Calculated properties

Within r2SCAN+U, rhombohedral VMnF$_{6}$ (R$\bar{3}$, No. 148) is found to have an atomic volume of 13.2 Å3/atom.
AgHgSCl (P2/m) was studied in r2SCAN+rVV10, where its atomic volume equals 24.1 Å3/atom.
Within r2SCAN+U, CsMo2F7 (P4/mmm) is found to have an atomic volume of 18.5 Å3/atom.
Within r2SCAN, orthorhombic Ga$_{2}$CoFe$_{5}$ (Amm2, No. 38) is found to have an atomic volume of 12.1 Å3/atom.
Within r2SCAN, hexagonal PbTh (P6$_{3}$/mmc, No. 194) is found to have an atomic volume of 34.0 Å3/atom. When PbTh (I41/amd) is measured, the volume is 29.15 Å³/atom (diffraction).
Within r2SCAN, monoclinic BeYbO$_{2}$ (P2$_{1}$/c, No. 14) is found to have an atomic volume of 11.4 Å3/atom.
Within r2SCAN, trigonal Zn$_{3}$CuNiSb$_{3}$ (P3m1, No. 156) is found to have an atomic volume of 18.9 Å3/atom.
TlTaO4 (I41md) was studied in r2SCAN+rVV10, where its atomic volume equals 12.9 Å3/atom.
Within PBE, hexagonal cobalt monohydride (P6$_{3}$/mmc, No. 194) is found to have an atomic volume of 6.4 Å3/atom.
monoclinic FeNiLiF$_{6}$ (Cm, No. 8) was studied in PBE, where its atomic volume equals 11.4 Å3/atom.
Within r2SCAN+U, monoclinic MoCrSr$_{2}$O$_{6}$ (C2/m, No. 12) is found to have an atomic volume of 12.1 Å3/atom.
Within r2SCAN, tetragonal CuKF$_{4}$ (I4/mcm, No. 140) is found to have an atomic volume of 13.7 Å3/atom.